DFT results

crystal  space group  case  functional  remark  result  lab value
Y$_4$Sb$_2$S$_3$  P$\bar{4}$3m  -  DFT (LDA)  -  formation energy -1.14 eV per atom  -
Al$_2$AsSb  P$\bar{4}$m2  -  DFT-PBEsol  -  hole mass (harmonic mean over directions) 0.186 m_e; shear modulus (Hill average) 33.18 GPa; Young's modulus (Hill average) 84.39 GPa; elastic constant C11 112.5 GPa; elastic constant C12 26.23 GPa  -
SnGeSi2O8  Cmm2  -  DFT-PBE  -  mean electron effective mass 0.29 electron masses  -
Mn5Si3-type Ti$_5$Si$_3$  -  -  DFT-PBE  doubtful: the average over energy may be far from the value at the Fermi level itself, and can even change the other way  density of states within about 0.4 eV of the Fermi level 0.724 states/eV per atom  -
NbPtS$_2$Se$_2$  C2/m  -  DFT (LDA)  -  volume 20.0 Å³ per atom  -
Cd$_2$SeTe  R$\bar{3}$m  +1.2% uniaxial strain along [0001]  DFT-PBEsol  -  computed band gap 0.00 eV  -
α-CsCl  -  -  DFT-PBEsol  -  mean electronic relative permittivity 2.984; long-wavelength refractive index (mean over directions) 1.727; birefringence (extraordinary less ordinary index) 0.000  electronic permittivity 2.6 (square of refractive index), refractive index 1.62 (cubic, single crystal, at 2000 nm, 298 K)
LuTaO$_4$  P$\bar{4}$m2  -  MACE-MPA-0 (machine-learned potential)  -  volume 11.2 Å³ per atom  LuTaO4 (P2/c): volume 11.92 Å³/atom (diffraction)
WNbC$_2$  R$\bar{3}$m  -  DFT-PBE  -  volume 10.9 Å³ per atom  -
GaAlP$_2$  P3m1  on the lattice of GaAlAs2  DFT-PBE  without LO-TO splitting  highest zone-center phonon frequency 364 cm⁻¹  -
NaNiNO4  Pnma  -  PBE+U  -  formation energy -1.17 eV per atom  -
Ca$_2$TiVO$_6$  P4/mmm  -  DFT-PBE  -  spin polarisation near the Fermi level 44.87 %  -
Y$_2$Sc$_2$Al$_3$N$_7$  R$\bar{3}$m  +5.4% shear strain between [1-100] and [0001]  PET-MAD-S 1.6 (machine-learned potential)  -  energy relative to the unstrained cell 13.97 meV/atom; shear stress 7.594 GPa  -
Sn$_2$SeTe  R$\bar{3}$m  on the lattice of Ge2SeTe  DFT-PBEsol  -  mean distance to the nearest neighbour 2.832 Å; mean distance from the Sn site to its 6 nearest neighbours 2.868 Å  -
Sn$_5$STe$_4$  I4/mmm  -  PET-OMAD-S (machine-learned potential)  -  formation energy -0.30 eV per atom  -
hexagonal LaBr$_3$  P6$_3$/m  -2.4% biaxial strain in the (0001) plane  DFT-PBEsol  -  lowest optical phonon at the zone centre (negative if imaginary) 73.36 cm⁻¹; mean electronic relative permittivity 4.748; long-wavelength refractive index (mean over directions) 2.179; birefringence (extraordinary less ordinary index) 0.097  LaBr3 (P63/m): refractive index 2.05 (Ce-doped)